Calculated properties

BaSr2FeO5 (space group Immm), (010)-oriented surface, 5.8 Å thick layer
functional: DFT (PBEsol)
largest spin moment on one atom: 2.764 μB

Ca7CuPt2O12 (space group C2)
functional: DFT (PBEsol)
largest spin moment on one atom: 0.545 μB

VOCl (space group Pmmn)
functional: r2SCAN+D3(BJ)
largest spin moment on one atom: 1.876 μB
experiment: ordered moment = 1.3 μB (for V, 2 K, neutron powder diffraction)

Gd7RuI12 (space group R-3)
functional: r2SCAN meta-GGA
largest spin moment on one atom: 7.314 μB

NbVI6 (space group P-31m)
functional: r2SCAN+rVV10
largest spin moment on one atom: 2.565 μB

CaRuO4 (space group I41)
functional: TASK
largest spin moment on one atom: 1.134 μB

Ag2Cr2TiSe6 (space group P-31m)
functional: r2SCAN meta-GGA
largest spin moment on one atom: 3.055 μB

ZrMoO4 (space group I41/amd), (110)-oriented surface, 3.5 Å thick layer
functional: TM
largest spin moment on one atom: 1.618 μB

Cs4RuO4 (space group C2/m), (010) surface, 6.6 Å film
functional: HSE06 hybrid DFT
largest spin moment on one atom: 1.082 μB

InNiO3 (space group R3c)
functional: mBEEF
largest spin moment on one atom: 1.002 μB

GdP5 (space group P21/m)
functional: DFT (PBEsol)
largest spin moment on one atom: 6.970 μB

Fe2HfF8 (space group I-42m)
functional: r2SCAN+rVV10
largest spin moment on one atom: 3.555 μB

MnB2SnO6 (space group R-3)
functional: AM05+U
largest spin moment on one atom: 4.686 μB

ScAg2CoF7 (space group Imma)
functional: HSE06 hybrid DFT
remark: not the ground state
largest spin moment on one atom: 2.784 μB

TlFeBr3 (space group Pnma), (001) surface, 15.1 Å film
functional: r2SCAN meta-GGA
largest spin moment on one atom: 3.592 μB

In8P3As5 (space group R3m), neutral As vacancy (site 5 of 5), 48-atom simulation cell
functional: r2SCAN0
largest spin moment on one atom: 0.107 μB

SrCa3FePtO8 (space group Amm2)
functional: HSE06 hybrid DFT
largest spin moment on one atom: 3.564 μB

BaYb2NiO5, (100) film, about 7 Å thick, with Pt for the outermost Ni
functional: DFT (PBEsol)
largest spin moment on one atom: 0.816 μB

Na12P4SbSe15 (space group R3m)
functional: SOGGA11
largest spin moment on one atom: 0.187 μB

MnZnCr4S8 (space group I-4m2)
functional: DFT-LDA
largest spin moment on one atom: 4.384 μB

MnNiF6 (space group R-3), (11-20) surface, 4.9 Å film
functional: r2SCAN meta-GGA
largest spin moment on one atom: 3.186 μB

hexagonal HoH3O3, (0001)-oriented surface, 3.5 Å thick layer
functional: mTASK
largest spin moment on one atom: 3.909 μB

ZnVO3 (space group Cmcm)
functional: r2SCAN meta-GGA
largest spin moment on one atom: 0.794 μB

Ca2MnI6, nanosheet
functional: r2SCAN meta-GGA
largest spin moment on one atom: 4.667 μB

Ca3Mn6SI17 (space group Cm)
functional: rVV10
largest spin moment on one atom: 4.516 μB

Ni2VPO7 (space group Cm), Au substituting for Ni, 1 in 6
functional: DFT (PBEsol)
largest spin moment on one atom: 1.564 μB

VSiO3, (001) film, about 10 Å thick (on the ordered crystal's own axes), with S for the outermost O
functional: DFT (PBEsol)
largest spin moment on one atom: 2.291 μB

VAlF5 (space group Immm), (001)-oriented surface, 11.3 Å thick layer
functional: HSEsol
largest spin moment on one atom: 2.415 μB

CrGaSe3 (space group P21/m), nanosheet, thickness of 2 layers
functional: HSE06 hybrid DFT
largest spin moment on one atom: 3.144 μB

LiH3NI (space group P21), neutral H vacancy (site 1 of 3), 24-atom simulation cell
functional: HSE06+D3(BJ)
remark: doubtful: differences from other cells or methods may come from unequal k-meshes, smearings or other settings
largest spin moment on one atom: 0.312 μB

MnC2O6 (space group R-3), nanosheet, thickness of 2 layers
functional: HISS
largest spin moment on one atom: 2.843 μB

AgNi2GaF8 (space group Cmmm)
functional: WC
largest spin moment on one atom: 1.667 μB